Experiment gives HfPbS3 (Pnma) a volume of 23.40 Å³/atom (diffraction). HSE06+D3 gives HfPbS3 (Pnma) a volume of 22.4 Å³/atom.
r2SCAN+rVV10 predicts that Au2Ba3 (R-3) (remark: the magnetic order is undecided) has a net moment of 0.04 μB/atom.
revTPSS predicts that Cu2Ti3 (I4/mmm) has a density of 6.21 g/cm³ and a states at Fermi level of 1.13 per eV per atom.
As measured, GaPO4 (P3121) has a density of 3.567 g/cm³ (trigonal). r2SCAN gives berlinite-type gallium phosphate a density of 3.55 g/cm³ and a cohesive energy of 5.24 eV/atom.
r2SCAN gives Pd6S (P4/mmm) an energy of formation of -0.11 eV/atom.
r2SCAN gives the (110) surface of In2GeS (I-42d) an adsorption energy of H by r2SCAN of 0.19 eV, an adsorption energy of CH3 by r2SCAN of 0.70 eV and an adsorption energy of H less that of CH3 by r2SCAN of -0.51 eV.
r2SCAN gives the (001) surface plane of NbSr2O4 (Cmce) a surface energy of 0.96 J/m2.
r2SCAN gives Sn2AgNi (P-3m1) a bulk modulus of 89 GPa.
r2SCAN gives LaGaTe2 (P21/m) a volume of 29.9 Å³/atom.
Measurements on K2SO4 (Pnma) find a density of 2.665 g/cm³ (orthorhombic, single crystal, 293 K). r2SCAN gives β-potassium sulphate a density of 2.69 g/cm³, an energy above competing phases of -201 meV/atom and a cohesive energy of 4.34 eV/atom.
r2SCAN+rVV10 predicts that the (010) surface plane of Ga2TeSe2 (Cc) has an ionization energy of 4.99 eV.
r2SCAN predicts that SnSc2C MAX phase has a net moment of 0.00 μB/atom.